Computed values

Compound, Symmetry, Case, Method, Remark, Result, experimental value
monoclinic Ti3Cr2N5, #12, "(010) biaxial strain, ε = -0.8%", PBE, -, density of states within about 0.2 eV of the Fermi energy 0.372 states/eV per atom; degree of spin polarisation around E_F -10.39 %; highest spin moment of any atom 2.338 μ_B, -
monoclinic magnesium hafnate (MgHfO3), #8, -, r²SCAN, doubtful, hole eff. mass (directional harmonic avg.) 1.355 m₀, -
tetragonal B3P2As, #119, +1% [100] uniaxial strain, HSE06@PBE, -, calculated bandgap energy 1.75 eV, -
hexagonal ordered Ge0.75Si0.25, #186, "(0001) biaxial strain, ε = -1.6%", GFN1-xTB (tight binding), -, volume per atom 23.2 Å^3/atom, -
orthorhombic ordered MoS1.5Se0.5, #25, -, GW (G₀W₀@PBE), -, calculated bandgap energy 1.10 eV, "MoS1.5Se0.5 (alloy, P63/mmc): optical gap = 1.79 eV (1 layer, photoluminescence)"
trigonal HfTa2N3, #164, -, MACE-MPA-0 (machine-learned potential), -, volume per atom 11.2 Å^3/atom, -
trigonal ordered MoS0.5Se1.5, #164, "(0001) biaxial strain, ε = -1.5%", LDA, -, average electron effective mass 0.51 m₀, -
rock-salt calcium sulphide, -, -, LDA, -, volume per atom 21.6 Å^3/atom, volume = 23.03 Å³/atom (diffraction)
tetragonal YNi2P2, #139, -, PET-MAD-S 1.6 (machine-learned potential), -, lowest Γ-point phonon frequency excluding acoustic modes (imaginary reported as negative) 141.4 cm-1, -
diamond-cubic Ge, Fd-3m, -, rVV10, -, bulk modulus B 54 GPa, bulk modulus = 77.8 GPa
rhombohedral ordered Sc0.5Ga0.5N, #166, "(0001) biaxial strain, ε = -0.5%", LDA, -, volume per atom 10.0 Å^3/atom, -
monoclinic TaPt2Se4Te2, #12, constrained to the VPt2Se4Te2 lattice, LDA, -, density of states within about 0.2 eV of the Fermi energy 0.659 states/eV per atom, -
monoclinic Sn4NF4Cl, #8, -, PET-MAD-S 1.6 (machine-learned potential), doubtful: it includes the strain energy of another functional's geometry, E_form -1.50 eV/atom, -
orthorhombic ordered W0.5Mo0.5CoAl2, #25, "(001) biaxial strain, ε = -1%", PET-OMat-S (machine-learned potential), not the ground state, elastic strain energy 2.001 meV per atom; mean in-plane stress (negative in compression) -2.461 GPa, -
hexagonal HfCrN2, #187, -, PET-OMat-S (machine-learned potential), without LO-TO splitting, highest Γ-point phonon frequency 603 cm-1, -
orthorhombic FeCoMnNi, #47, +2% [100] uniaxial strain, PBEsol, -, cell length a 3.522 Å; b-axis length 3.436 Å; c-axis lattice parameter 3.450 Å; theoretical density 9.086 g/cm³; mean nearest-neighbour distance 2.434 Å; shortest Co–X distance (X in the first shell) 2.434 Å, -
tetragonal lead iron tantalate (Pb2FeTaO6), #123, -, RPBE, -, volume per atom 13.4 Å^3/atom, -
CuBiO2, Immm, -0.75% biaxial strain in the (010) plane, PBEsol, -, average electron effective mass 0.36 m₀, -
rhombohedral PbSnSTe, #160, "(0001) biaxial strain, ε = -1%", PBEsol, -, elastic strain energy 1.291 meV per atom; mean in-plane stress (negative in compression) -0.749 GPa, -
trigonal PtNiAl3, #156, -, optB88-vdW, -, density of states within about 0.2 eV of the Fermi energy 0.208 states/eV per atom, -
Fe2Ru3Ni3, Pmmm, -, PBEsol, -, theoretical density 10.45 g/cm³; mean nearest-neighbour distance 2.535 Å; cell length a 3.562 Å; b-axis length 3.615 Å; c-axis lattice parameter 7.295 Å; ⟨d⟩ from the Ru site to its 12 NNs 2.555 Å, -
rhombohedral ordered In0.5Al1.5O3, #148, -, MACE-MPA-0+D3(BJ) (machine-learned potential), -, lowest Γ-point phonon frequency excluding acoustic modes (imaginary reported as negative) 165.9 cm-1, -
monoclinic TiW3, #10, +1.5% [001] uniaxial strain, PET-MAD-S 1.6 (machine-learned potential), -, elastic strain energy 2.674 meV per atom; uniaxial tensile stress (negative in compression) 3.593 GPa, -
hexagonal GdNiAl9, #194, -, PBE+U, -, "calculated gap between occupied and unoccupied bands at the sampled k-points (may overestimate the band gap, reported as 0 below 0.1 eV) 0.00 eV", -